| Formula | Space group | Case | experiment | Functional | Calculated Eg^dir [eV] |
|---|---|---|---|---|---|
| SrO | P4/nmm | - | SrO (phase not stated): smallest direct gap = 5.79 eV (2 K, at X) | HSE06 | 5.028 |
| rhombohedral TiBaO3 | R3m | ε = +2% along [0001], all other strain components zero | unstrained TiBaO3 (tetragonal, P4mm): smallest direct gap = 3.05 eV (single crystal, 298 K, from k^2 extrapolation, optical absorption edge) | HSE06 | 4.689 |
| PdCs2As2 | Cmcm | - | - | HSE06@PBE | 1.826 |
| GeS2 | P42/nmc | -3% biaxial strain parallel to (001) | - | HSE06@PBE | 2.640 |
| γ-Si3N4 | - | - | band gap = 4.8 eV (cubic spinel, powder, soft X-ray absorption and emission spectroscopy) | LDA | 3.378 |
| Cs2O | R-3m | -3% biaxial strain in the (0001) plane, other dimensions held | unstrained Cs2O (R-3m): smallest direct gap = 2.2 eV (powder, 4.2 K, optical absorption) | HSE06@PBE | 2.456 |
| ordered Mg0.4Zn0.6O | R3m | -3% [0001] uniaxial strain | Mg0.4Zn0.6O (alloy, wurtzite, P63mc): optical gap = 4.35 eV (film, 298 K, direct-gap plot, excitonic edge, barrier layer, optical transmittance) | PBEsol+D3 | 1.511 |
| SnSi2O6 | C222 | +4.5% biaxial strain parallel to (001) | - | HSE06@PBE | 5.093 |
| ZrPt2SnS8 | P2 | - | - | HSEsol | 2.001 |
| ZrAl2SrO6 | R32 | at p = 4 GPa | - | HSE06@PBE | 5.608 |
| ZnTe | - | 2D sheet | - | HSE06 | 1.855 |
| MgGeSn2N4 | C2 | +3% [001]/[010] shear strain | - | HSE06@PBE | 1.512 |